CaMgPt in P-62m
functional: r²SCAN
atomic volume: 22 Å³/atom

Ca2Pt3InGa4 in P-4m2
functional: r²SCAN
atomic volume: 20 Å³/atom

K3Sc3TcO8 in R-3m
functional: r²SCAN
atomic volume: 14 Å³/atom

Ba5SrZn6 in Cmmm
functional: r²SCAN
atomic volume: 33 Å³/atom

Rb3Sn2Br4Cl3 in Imm2
functional: r2SCAN+rVV10
atomic volume: 37 Å³/atom

BaBiMgF7 in P21/c
functional: r²SCAN
atomic volume: 15 Å³/atom

PbCuO2Cl in Cmcm
functional: r2SCAN+U
atomic volume: 18 Å³/atom

NaAg2NiCl6 in P1
functional: r2SCAN+U
atomic volume: 22 Å³/atom

Sc2OsGa in P4/mmm
functional: r²SCAN
atomic volume: 18 Å³/atom

Ba2V3O8(OH) in P21/m
functional: r2SCAN+U
atomic volume: 14 Å³/atom
lab value: volume = 13.62 Å³/atom (293 K, diffraction)

Ca3SbP in Cmcm
functional: r2SCAN+rVV10
atomic volume: 30 Å³/atom

Ca7Rh2Au2 in Imm2
functional: r²SCAN
atomic volume: 27 Å³/atom

FrMgInF6 in Imma
functional: r²SCAN
atomic volume: 17 Å³/atom

CsBaErO3 in Cmcm
functional: r²SCAN
atomic volume: 22 Å³/atom

K3Sr2NpO6 in C2/m
functional: r²SCAN
atomic volume: 18 Å³/atom

ordered In0.5Al0.5F3 in C2/m
functional: r2SCAN+rVV10
atomic volume: 12 Å³/atom

CsK3Na2As2 in P3m1
functional: r2SCAN+rVV10
atomic volume: 34 Å³/atom

ordered Ni3Sb0.8As0.2 in P4/mmm
functional: r²SCAN
atomic volume: 12 Å³/atom

Na3Pa2NpN6 in C2/m
functional: r²SCAN
atomic volume: 15 Å³/atom

V2NiPt5 in Pbam
functional: r²SCAN
atomic volume: 14 Å³/atom

Sc3NiSi3 in Pnma
functional: r²SCAN
atomic volume: 17 Å³/atom

BaMgNiH4 in P213
functional: r²SCAN
atomic volume: 13 Å³/atom

PbSnAt4 in P2/m
functional: r2SCAN+rVV10
atomic volume: 44 Å³/atom

Zr2GaP in P21/m
functional: r²SCAN
atomic volume: 18 Å³/atom